Computed values

* tetragonal Hf2Zr2O (P4/mmm, #123): r2SCAN cell volume per atom 19 Å3/atom
* Ag2Na3H5 (C2/m): PBEsol (remark: doubtful: two programs disagree under PBEsol) cell volume per atom 17 Å3/atom
* ZnBiI (Cmcm): optPBE-vdW cell volume per atom 38 Å3/atom
* tetragonal FeMn4 (I4/m, #87): PBEsol (remark: not the ground state; doubtful) cell volume per atom 10 Å3/atom
* cubic NbIrNiAl (F-43m, #216): r2SCAN cell volume per atom 14 Å3/atom
* tetragonal CdAg2VS4 (I-4, #82): HSE06 cell volume per atom 23 Å3/atom
* cubic VRe (Pm-3m, #221): PBEsol cell volume per atom 14 Å3/atom
* 2H-cuprous aluminate, +1% biaxial strain in the (11-20) plane: r2SCAN cell volume per atom 10 Å3/atom [experiment: unstrained CuAlO2 (P63/mmc): volume = 9.99 Å³/atom (diffraction)]